With B3LYP, we obtain for orthorhombic LaFeO3 (space group Pnma) a heat of formation of -2.82 eV atom⁻¹. In the lab, LaFeO3 (Pnma) shows a formation enthalpy of -1374 kJ/mol (298 K). With rev-vdW-DF2, we obtain for tetraindium triselenide (space group Pnnm, orthorhombic) a theoretical direct band gap of 0.07 eV. Measurements on In4Se3 (Pnnm) find a band gap of 0.65 eV. With OFR2, we obtain for fcc platinum a shear modulus (isotropic average) of 54.9 GPa, a polycrystalline Young's modulus E of 155 GPa, a ν_iso of 0.409, a C11 of 343 GPa, a C12 of 251 GPa and a C13 of 251 GPa. Experiment gives it a shear modulus of 64.2 GPa (pure, drawn), a Young's modulus of 173 GPa (293 K, 99.9% Pt), a Poisson's ratio of 0.39 (298 K, annealed), a C11 of 347 GPa (cubic, single crystal, 298 K) and a C12 of 250.7 GPa (single crystal, 300 K). With r²SCAN+rVV10, we obtain for barium tetratitanate (space group Pmmn, orthorhombic) a binding energy per atom relative to free atoms of 6.82 eV atom⁻¹. Calculations on cesium antimony bromide (space group P-3m1, trigonal) with r²SCAN-L yield a cell volume per atom of 38.1 Å3/atom. In experiments on it, the volume is 37.80 Å³/atom (diffraction). Calculations on K3B6O10Cl (space group R3m) with BLYP yield a heat of formation of -2.48 eV atom⁻¹. Calculations on diyttrium carbide electride with HSE06+D3 yield a magnetization M of 0.12 Bohr magnetons per atom. Calculations on iron chromite (space group Fd-3m, cubic) with PBE0 yield a μ_spin(Fe) of 3.33 μ_B and a μ_spin(Cr) of 2.46 μ_B. Calculations on La3Ni (space group Pnma) with revPBE+D3 yield a lattice parameter a of 6.994 Å, a lattice constant b of 9.972 Å and a c of 6.428 Å. Calculations on monoclinic tungsten trioxide (space group P2₁/c, monoclinic) with PBE0 yield a theoretical VBM–CBM gap of 3.43 eV. In experiments on it, the band gap is 2.7 eV (n-type). Calculations on cesium silver bismuth bromide (space group Fm-3m, cubic) with rev-vdW-DF2 yield a shear modulus (isotropic average) of 9.69 GPa, a polycrystalline Young's modulus E of 25.8 GPa, a ν_iso of 0.332, a C11 of 44.3 GPa, a C12 of 16.2 GPa and a C13 of 16.2 GPa. Experiment gives Cs2AgBiBr6 (Fm-3m) a Young's modulus of 22.6 GPa, a C11 of 40.2 GPa (single crystal, 293 K, Brillouin light scattering) and a C12 of 19.4 GPa (single crystal, 293 K, Brillouin light scattering). With r²SCAN+rVV10, we obtain for WB4 (space group P63/mmc) a heat of formation of -0.25 eV atom⁻¹. With DFT (PBEsol), we obtain for antimonselite (antimony selenide) (at the r2SCAN+rVV10 geometry) (remark: on the structure from r²SCAN+rVV10, of the electrons alone, at long wavelengths) a refractive index n of 4.24 and a linear birefringence of 1.19. Measurements on it find a refractive index of 4.939 (at 800 nm, crystalline state, ellipsometry). Calculations on cobalt titanate (space group R-3, rhombohedral) with r²SCAN+D3 yield a theoretical VBM–CBM gap of 1.30 eV. In experiments on it, the band gap is 2.2 eV. Calculations on calcium dialuminate (space group C2/c, monoclinic) with r2SCAN meta-GGA yield a cell volume per atom of 12.4 Å3/atom. In experiments on it, the volume is 12.32 Å³/atom (diffraction). Calculations on Dy₄GaSbS₉ (space group Aea2, orthorhombic) with HSEsol (remark: 4f levels left out) yield a theoretical direct band gap of 3.09 eV. In experiments on it, the band gap is 2.58 eV (orthorhombic).